As measured, Y2Si2O7 (P21/m) has a volume of 12.79 Å³/atom (diffraction). GGA-PBE predicts that Y2Si2O7 [P21/m, monoclinic] has a cell volume per atom of 13.2 Å3/atom.
r²SCAN predicts that NbOsO4 [Cmmm, orthorhombic] has a cell volume per atom of 11.3 Å3/atom.
LDA gives LuBiTi2O6 [P4/mmm, tetragonal] a cell volume per atom of 11.4 Å3/atom.
r²SCAN gives InAgSi2O6 [I-42m, tetragonal] a cell volume per atom of 9.2 Å3/atom.
r²SCAN gives InGaAlP3 [Cm, monoclinic] (1 GPa) a cell volume per atom of 21.9 Å3/atom.
PET-OMAD-S (machine-learned potential) gives InGa2Al2As5 [Cm, monoclinic] (-1% axial strain in the [010] direction) a cell volume per atom of 23.7 Å3/atom.
EAM (force field) gives AuCu3-type MgPd3 a cell volume per atom of 16.0 Å3/atom.
GGA-PBEsol gives YSc4GaN6 [Cmmm, orthorhombic] ((010) biaxial strain, ε = -1.6%) a cell volume per atom of 11.3 Å3/atom.
GGA-PBE gives Ba2PbSnO6 [P4/mmm, tetragonal] ((001) biaxial strain, ε = -1.5%) a cell volume per atom of 15.3 Å3/atom.
r²SCAN predicts that Sc2Se3 [Pnma] (+1% biaxial strain in the (100) plane) has a cell volume per atom of 21.6 Å3/atom.
GGA-PBE gives KLiTe2 [P63/mmc] a cell volume per atom of 35.8 Å3/atom.
In the lab, unstrained NaVO3 (Cc) shows a volume of 13.74 Å³/atom (diffraction). SevenNet-0 (machine-learned potential) predicts that alpha-NaVO3 [C2/c] (-0.5% biaxial strain in the (100) plane) has a cell volume per atom of 15.0 Å3/atom.
PET-MAD-S 1.6 (machine-learned potential) predicts that ZnC2Se2 [Pc, monoclinic] (6 GPa) has a cell volume per atom of 14.4 Å3/atom.
GGA-PBE gives Co4GeSi3 [R3, rhombohedral] (-2% axial strain in the [1-100] direction) a cell volume per atom of 11.2 Å3/atom.
PET-OMAD-S+D3(BJ) (machine-learned potential) predicts that CdZnSe2 [R3m, rhombohedral] has a cell volume per atom of 24.4 Å3/atom.
GGA-PBEsol gives TaNbN2 [Cm, monoclinic] a cell volume per atom of 12.7 Å3/atom.